InN | GFN1-xTB (tight binding) | c<sub>44</sub>: 22.86 GPa | Poisson's ratio (Hill): 0.335 | Vickers hardness H<sub>V</sub> from an empirical formula: 4.313 GPa | isotropic aggregate V<sub>P</sub>: 4.326 km s⁻¹ | polycrystalline transverse sound velocity: 2.156 km s⁻¹ | Debye temperature (elastic): 277.9 K [lab value: nanoindentation hardness 8.8 GPa (295 K, nanoindentation on the basal faces), Debye temperature 674 K (300 K); InN (P63mc): C44 55 GPa (film, grazing-incidence inelastic x-ray scattering)]
FeBNP (P-6m2) | rev-vdW-DF2 (remark: not the ground state) | ΔE<sub>f</sub>: 0.2 eV per atom